Computed values

Ga₂InSb₃(100) slab [I4̄m2, No. 119], 6.6 Å slab
functional: PBEsol+D3(BJ)
valence band maximum below the vacuum level: 4.50 eV

BiSbSeTe₂ [P2₁/m, No. 11], isolated sheet, thickness of 3 layers
functional: PBE
valence band maximum below the vacuum level: 4.90 eV

Cd₃SeTe₂(100) slab [I4̄m2, No. 119], 9.0 Å slab
functional: HSE06
valence band maximum below the vacuum level: 5.84 eV

rutile germanium(IV) oxide(001) slab, 8.7 Å slab
functional: PBEsol
valence band maximum below the vacuum level: 7.01 eV

AsGeSe [Pnna, No. 52], isolated sheet, layer count 1
functional: HSE06@PBE
valence band maximum below the vacuum level: 6.19 eV

Ga₄SSe₃ [Cm, No. 8], isolated sheet, thickness of 2 layers
functional: r2SCAN+D3(BJ)
remark: doubtful
valence band maximum below the vacuum level: 5.73 eV

Cd2ZnTe3 [I-4m2], (100) surface, 9.1 Å film
functional: PBE+D3(BJ)
valence band maximum below the vacuum level: 5.25 eV

In8Te4Se3S, sheet
functional: HSE06
remark: doubtful
valence band maximum below the vacuum level: 5.67 eV

thallium indium sulfide-III(112̄0) slab, 7.7 Å slab
functional: PBEsol
valence band maximum below the vacuum level: 5.36 eV

AlGa₂P₂Sb(112̄0) slab [P3m1, No. 156], 6.1 Å slab
functional: HSE06
valence band maximum below the vacuum level: 5.58 eV

SSeW [R3m, No. 160], isolated sheet, thickness of 2 layers
functional: PBE0@PBE
remark: doubtful
valence band maximum below the vacuum level: 4.91 eV

MoS₂Te₂W, isolated sheet
functional: PBE
valence band maximum below the vacuum level: 4.90 eV

titanium(IV) telluride [R3m, No. 160], isolated sheet, layer count 1
functional: rev-vdW-DF2
valence band maximum below the vacuum level: 5.48 eV

HfSeTe, isolated sheet, at an in-plane biaxial strain of +2.4%
functional: r²SCAN
valence band maximum below the vacuum level: 5.18 eV

elemental silicon(111) slab, d_slab = 9.4 Å, hydrogen termination
functional: r²SCAN
valence band maximum below the vacuum level: 4.98 eV

SnPtS4 [P2/m], sheet, 1 layer
functional: HSE06@PBE
valence band maximum below the vacuum level: 6.69 eV

zinc-blende GeSi(110) slab [F4̄3m, No. 216], d_slab = 7.9 Å, hydrogen termination
functional: PBE0@PBE
valence band maximum below the vacuum level: 5.33 eV

CdHgSeTe(112̄0) slab [P3m1, No. 156], 4.6 Å slab
functional: PBE
valence band maximum below the vacuum level: 5.53 eV

zinc-blende CdTe [F-43m], (110) surface, 9.2 Å film
functional: r²SCAN
valence band maximum below the vacuum level: 5.51 eV
measured: ionisation energy 5.8 eV ((110) face)

MgS₃Zn₂(112̄0) slab [P3m1, No. 156], 3.9 Å slab
functional: LDA
valence band maximum below the vacuum level: 6.24 eV

Sb₂SeTe₂ [R3m, No. 160], isolated sheet, layer count 1
functional: PBE+D3(BJ)
remark: doubtful
valence band maximum below the vacuum level: 4.89 eV

Sb2Te3 [R-3m], sheet, 2 layers
functional: r²SCAN
valence band maximum below the vacuum level: 4.66 eV

Br₄CdHg [C2/m, No. 12], isolated sheet, layer count 1
functional: PBE+D3(BJ)
valence band maximum below the vacuum level: 6.98 eV

aluminium nitride(110) slab [F4̄3m, No. 216], 4.7 Å slab
functional: HSE06@PBE
valence band maximum below the vacuum level: 6.05 eV
measured: AlN (P63mc): ionisation energy 9.5 eV (air-exposed epitaxial film, unchanged after sputter and anneal, synchrotron ARUPS)

CCsN(010) slab [Amm2, No. 38], 8.6 Å slab
functional: r2SCAN+D4
valence band maximum below the vacuum level: 5.97 eV

CdZnO2 [R3m], (11-20) surface, 5.0 Å film
functional: PBEsol
valence band maximum below the vacuum level: 5.63 eV

InAlPSb [R3m], (11-20) surface, 6.5 Å film
functional: r²SCAN
valence band maximum below the vacuum level: 5.31 eV

As₅PSi₆, isolated sheet
functional: LDA
remark: doubtful
valence band maximum below the vacuum level: 5.58 eV

zinc-blende cadmium(II) selenide(110) slab, 8.7 Å slab
functional: r²SCAN
valence band maximum below the vacuum level: 6.00 eV
measured: CdSe (phase not stated): ionisation energy 6.62 eV (single crystal, (110) face, 1x1 surface)

AlAs, (110) film, about 8 Å thick
functional: HSE06
valence band maximum below the vacuum level: 5.86 eV

MoS₃Se₃W₂ [Cm, No. 8], isolated sheet, layer count 1
functional: vdW-DF2
remark: doubtful
valence band maximum below the vacuum level: 5.78 eV

GeSiO4 [C2221], (110) surface, 15.2 Å film
functional: PBE
valence band maximum below the vacuum level: 8.22 eV